DFT results

When a (100)-oriented ε-Ti2N surface (7.4 Å film) is calculated with DFT-PBEsol, the DOS near EF (about ±0.2 eV) is 1.183 states/eV per atom.
We ran DFT-PBE on a (100)-oriented Ga2AlPAs2 surface [#119] (7.9 Å film) and found that its IP is 5.2 eV.
We ran LAK on a (100)-oriented Pb3Se2Te surface [#71] (6.7 Å film) and found that its workfunction is 4.5 eV.
We ran DFT-PBE on Pb4SnSeTe4 [#44] and found that its length of lattice vector a is 4.559 Å, its b lattice parameter is 6.460 Å, its unit-cell parameter c is 22.94 Å, its D_calc is 7.556 g/cm^3, its mean distance to the closest neighbouring atom is 3.145 Å and its average distance from Te to its 6 nearest neighbors is 3.257 Å.
When the neutral He_i defect in Sc4Ir7Si6 [#229] (34-atom cell, from the pure elements) is calculated with DFT-PBEsol, the E_f is 2.6 eV.
We ran PBEsol+D3 on a neutral K vacancy in monoclinic KO3Cl [P21/m] (40-atom cell, from the pure elements) (remark: doubtful: it includes the strain energy of another functional's geometry) and found that its E_f is 6.4 eV.
We ran DFT-HSE06 on a film, in (110) orientation, of KF (about 11 Å thick) and found that its calculated band gap Eg is 6.2 eV.
We ran DFT-PBE on Al5GaAs4Sb2 [#8] and found that its longitudinal wave velocity of the polycrystalline aggregate is 5.143 km/s, its polycrystalline shear wave velocity is 2.970 km/s and its elastic Debye temperature θD is 333.2 K.
We ran DFT-HSE06 on a (11-20)-oriented ordered Sc0.5Al0.5N surface [#156] (5.0 Å film) and found that its IP is 4.9 eV.
When ordered Sn0.25Si0.25Ge0.5 [#115] is calculated with MACE-MPA-0 (machine-learned potential), the volume is 25 Å^3/atom.
We ran DFT-PBE on the neutral Vac_Na defect in Na3H6VO7 [#146] (34-atom cell) and found that its avg. 1NN radial relaxation around the defect (+ outward, − inward) is 0.138 Å and its largest atomic shift in the host crystal is 0.398 Å.
We ran MACE-MPA-0 (machine-learned potential) on ZrTi2NbN4 [#160] and found that its lowest q = 0 optical phonon frequency ν_opt (minus sign if imaginary) is 98.93 cm⁻¹.
We ran PET-OMAD-S (machine-learned potential) on rhombohedral Sb [R-3m] and found that its volume is 30 Å^3/atom. Experiment gives it a volume of 30.20 Å³/atom (diffraction).
We ran PBE+D3(BJ) on the neutral V_S defect (site 4 of 4) in MoSSe [#156] (36-atom cell) and found that its avg. 1NN radial relaxation around the defect (+ outward, − inward) is 0.006 Å and its largest atomic shift in the host crystal is 0.087 Å.
When L10 FePt is calculated with MACE-MPA-0 (machine-learned potential), the formation energy is -0.2 eV per atom. Measurements on it find a formation enthalpy of -45.9 kJ/mol, or -0.238 eV per atom (give or take 0.02).
When Ca2ZrTiO6 [I4/m] is calculated with DFT-PBE, the calculated band gap Eg is 2.9 eV.
When a film, in (010) orientation, of TiAl2 (about 12 Å thick, with Ir for the outermost Al) is calculated with DFT (LDA), the workfunction is 4.4 eV.
We ran DFT-HSE06 on ordered Sc0.25Al0.75N [#8] and found that its calculated largest Eg near the Fermi energy is 4.729 eV and its calculated energy gap between occupied and unoccupied states is 4.729 eV.
We ran PBE+D3(BJ) on a sheet of Pt3Se4Te2 [P3m1] (1 layer) and found that its cleavage energy is 0.8 J/m².
We ran DFT-PBEsol on D88 Ti5Si3 and found that its DOS near EF (about ±0.4 eV) is 0.692 states/eV per atom.
We ran DFT-r2SCAN on the Bi_Ti defect in Ti2HfCN2 [#71] (10% Bi) and found that its length of lattice vector a is 3.137 Å, its b lattice parameter is 4.481 Å, its unit-cell parameter c is 9.374 Å, its avg. dopant–NN distance (6 neighbors) is 2.362 Å and its atomic volume change ΔΩ/Ω0 is 4.501 %.
We ran PBE+D3 on a (11-20)-oriented ordered Cd0.5Zn0.5S surface [#156] (3.9 Å film) (remark: doubtful: it includes the strain energy of another functional's geometry) and found that its surface energy γ is 0.6 J/m².
When the (0001) surface of A-type Y2O3 [P-3m1] (11.8 Å film) is calculated with DFT-PBE, the surface energy γ is 0.7 J/m². As measured, Y2O3 (cubic, Ia-3) has a mean surface energy of 1.66 J/m² (surface enthalpy).
When La2YAlO6 [R-3] is calculated with DFT-PBEsol, the calculated largest Eg near the Fermi energy is 4.260 eV and the calculated energy gap between occupied and unoccupied states is 4.260 eV.